Calculated properties

[PBE] tetragonal Ba2 Fe1 Nb1 O6 (P4/mmm), biaxially strained by +1.5% in the (001) plane (remark: not the ground state): near-Fermi-level density of states (DOS, window half-width ≈ 0.2 eV) = 0.221 states/eV per atom, spin polarisation in the vicinity of the Fermi level = -45.90 %, largest atomic spin magnetic moment = 3.653 Bohr magnetons, energy difference ΔE with respect to the unstrained lattice = 4.997 meV/atom, mean biaxial stress (tension positive) = 3.870 GPa
[PET-OMAD-S (machine-learned potential)] rocksalt NaBr (Fm-3m): average volume per atom = 26.1 Å³ per atom [measured: volume = 26.64 Å³/atom (diffraction)]
[HSEsol] ZnTe (P63mc), started as P63mc (form 2): computed band gap Eg = 2.15 eV [measured: ZnTe (phase not stated): band gap = 2.26 eV (300 K, direct; zincblende and wurtzite not distinguished)]
[PET-OMat-S (machine-learned potential)] orthorhombic As1 Ga1 In2 Sb2 (Imm2) (remark: without LO-TO splitting): ω_max(Γ) = 205 cm-1
[RPBE] tetragonal O6 Pb3 Ti1 (P4/mmm): CBM effective mass = 0.23 m_0
[WC] tetragonal Co1 La2 Mn1 Pb2 (P-4m2): density of states at the Fermi level = 0.918 states/eV per atom, spin polarisation in the vicinity of the Fermi level = -9.36 %, largest atomic spin magnetic moment = 3.527 Bohr magnetons
[PBEsol] BC8 C, biaxially strained by +1.2% in the (110) plane: harmonic mean of the directional hole effective masses = 0.496 m_0, energy difference ΔE with respect to the unstrained lattice = 5.446 meV/atom, mean biaxial stress (tension positive) = 13.19 GPa [measured: unstrained C (diamond, Fd-3m): hole mass = 1.1 m_e (300 K)]
[PBE] monoclinic Al1 Lu1 O3 (C2/m), under 4 GPa pressure: average volume per atom = 11.4 Å³ per atom